crystal & space group & theory & remark & formation energy [eV per atom] & measured \\
\hline
SiTaTi & I4/mmm & HSE06 & - & -0.65 & - \\
ScAlF6 & Fm-3m & PBEsol & - & -3.77 & - \\
AgKPRb & P2$_{1}$/m & HSE06 & - & -0.36 & - \\
LiPtZn & I4mm & r2SCAN-L & - & -0.51 & - \\
AlCdNiZr & P-6m2 & PBEsol & - & -0.27 & - \\
Sr3PN & Cm & PET-OMat-S (machine-learned potential) & - & -0.71 & - \\
Cu$_{3}$V & Fm-3m & SevenNet-l3i5 (machine-learned potential) & - & 0.17 & - \\
ordered CaI$_{0.5}$Cl$_{1.5}$ & Cm & PET-OMat-S (machine-learned potential) & doubtful: it includes the strain energy of another functional's geometry & -2.36 & - \\
L12 Pd$_{3}$Ti & Pm-3m & PBEsol & - & -0.67 & Pd3Ti (P63/mmc): formation enthalpy = -260 kJ/mol (powder, direct synthesis calorimetry) \\
In$_{2}$La$_{5}$N$_{2}$Ti & I4/mmm & PBEsol & - & -0.86 & - \\
FeMg$_{2}$ & Cmcm & rMS-RPBEl & doubtful: it includes the strain energy of another functional's geometry & 0.21 & - \\
Ta2WSnSe8 & P3m1 & vdW-DF-cx & doubtful: it includes the strain energy of another functional's geometry & -0.52 & - \\
Ga3AlPAs3 & P3m1 & SCAN+rVV10 & - & -0.42 & - \\
In6P3SbAs2 & C2/m & GAM & - & 0.32 & - \\
MgRhZr$_{2}$ & P4mm & WC & doubtful: it includes the strain energy of another functional's geometry & -0.40 & - \\
AlNbO$_{4}$ & Pnc2 & vdW-DF-C09 & doubtful: it includes the strain energy of another functional's geometry & -3.07 & - \\
CdAg2TiS4 & I-4 & r2SCAN & - & -0.81 & - \\
Sr2Hg2PAs & P-6m2 & WC & - & -0.60 & - \\
AgCuHf$_{2}$ & P4mm & HSE06 & doubtful: it includes the strain energy of another functional's geometry & -0.11 & - \\
CdPb$_{4}$Se$_{2}$Te$_{3}$ & C2/m & PET-MAD-S 1.6 (machine-learned potential) & - & -0.55 & - \\
AlAs$_{2}$Ga$_{2}$Sb & Cm & HSE06 & doubtful: it includes the strain energy of another functional's geometry & -0.41 & - \\
AgCuPtZn & P4mm & rSCAN & - & -0.18 & - \\
Ti2S2SeTe & P3m1 & vdW-DF3-opt1 & - & -1.23 & - \\
Al$_{3}$Ir$_{2}$Sc & P6/mmm & MACE-MPA-0 (machine-learned potential) & - & -0.78 & - \\